DFT results

At the GGA-PBEsol level, tetragonal YZrPt (P4/nmm) (remark: without LO-TO splitting) shows a maximum zone-center phonon frequency (no LO-TO splitting) of 235 cm^-1. According to r²SCAN, monoclinic ordered Ga0.5Al0.5Sb (P2/m) (remark: without LO-TO splitting) has a maximum zone-center phonon frequency (no LO-TO splitting) of 385 cm^-1. At the PET-OMAD-S (machine-learned potential) level, rhombohedral Sr3VPO8 (R3m) (at 5 GPa) (remark: without LO-TO splitting) shows a maximum zone-center phonon frequency (no LO-TO splitting) of 1018 cm^-1. At the GGA-PBEsol level, monoclinic Ti2MoZr6N3 (C2/m) (remark: without LO-TO splitting) shows a maximum zone-center phonon frequency (no LO-TO splitting) of 705 cm^-1. At the SevenNet-0 (machine-learned potential) level, orthorhombic Pb3SeO4I2 (Amm2) (remark: without LO-TO splitting) shows a maximum zone-center phonon frequency (no LO-TO splitting) of 584 cm^-1. According to r²SCAN, CuInSSe (I212121) (remark: without LO-TO splitting) has a maximum zone-center phonon frequency (no LO-TO splitting) of 300 cm^-1. According to GGA-PBEsol, trigonal V2Os (P-3m1) (remark: without LO-TO splitting) has a maximum zone-center phonon frequency (no LO-TO splitting) of 305 cm^-1. At the MACE-MPA-0 (machine-learned potential) level, Cu2SnSb (R-3m) (remark: without LO-TO splitting) shows a maximum zone-center phonon frequency (no LO-TO splitting) of 128 cm^-1. According to r²SCAN, MoP2 (Cmc21) (remark: without LO-TO splitting) has a maximum zone-center phonon frequency (no LO-TO splitting) of 536 cm^-1. At the HSE level, tetragonal W4MoAl (P4/mmm) (remark: without LO-TO splitting) shows a maximum zone-center phonon frequency (no LO-TO splitting) of 353 cm^-1. According to Stillinger-Weber (force field), tetragonal ordered Cd0.8Hg0.2Se0.2Te0.8 (I-4) (remark: without LO-TO splitting) has a maximum zone-center phonon frequency (no LO-TO splitting) of 229 cm^-1. According to GGA-PBEsol, orthorhombic MgCdInBi (Pmmm) (-2.4% uniaxial strain along [001]) (remark: without LO-TO splitting) has a maximum zone-center phonon frequency (no LO-TO splitting) of 172 cm^-1. At the PET-OMat-S (machine-learned potential) level, rhombohedral Mg3Cu3In (R-3m) (remark: without LO-TO splitting) shows a maximum zone-center phonon frequency (no LO-TO splitting) of 290 cm^-1. At the r²SCAN level, rhombohedral Ba3In4O9 (R-3) (on the lattice of Ba3Sc4O9) (remark: without LO-TO splitting) shows a maximum zone-center phonon frequency (no LO-TO splitting) of 770 cm^-1. According to GGA-PBEsol, triclinic ordered CuIn0.5Al0.5S0.5Se1.5 (P1) (remark: without LO-TO splitting) has a maximum zone-center phonon frequency (no LO-TO splitting) of 398 cm^-1. According to vdW-DF-C09, tetragonal Cs2ZnGeTe4 (I-42m) (remark: without LO-TO splitting) has a maximum zone-center phonon frequency (no LO-TO splitting) of 227 cm^-1. At the HSE12 level, rhombohedral Sr2PdCu (R3m) (remark: without LO-TO splitting) shows a maximum zone-center phonon frequency (no LO-TO splitting) of 184 cm^-1. According to HSE, rhombohedral MgCdZnS3 (R3m) (remark: without LO-TO splitting) has a maximum zone-center phonon frequency (no LO-TO splitting) of 362 cm^-1. According to r²SCAN, cubic TiFeCoGa (F-43m) (remark: without LO-TO splitting) has a maximum zone-center phonon frequency (no LO-TO splitting) of 292 cm^-1. At the GGA-PBEsol level, rhombohedral TiMoCN (R-3m) (remark: without LO-TO splitting) shows a maximum zone-center phonon frequency (no LO-TO splitting) of 683 cm^-1. According to GGA-PBEsol, WC-type MoP (+2% biaxial strain in the (11-20) plane) (remark: without LO-TO splitting) has a maximum zone-center phonon frequency (no LO-TO splitting) of 395 cm^-1. In the lab, unstrained MoP (P-6m2) shows a highest zone-centre phonon of 409 cm⁻¹ (single crystal, Raman at room temperature). According to r²SCAN, trigonal YScInN3 (P3m1) (-1.5% biaxial strain in the (10-10) plane) (remark: without LO-TO splitting) has a maximum zone-center phonon frequency (no LO-TO splitting) of 619 cm^-1. At the GGA-PBEsol level, cubic Ba3MgN (Pm-3m) (remark: without LO-TO splitting) shows a maximum zone-center phonon frequency (no LO-TO splitting) of 130 cm^-1. According to SevenNet-l3i5 (machine-learned potential), NbRuIrMo (Pmmm) (remark: without LO-TO splitting) has a maximum zone-center phonon frequency (no LO-TO splitting) of 159 cm^-1.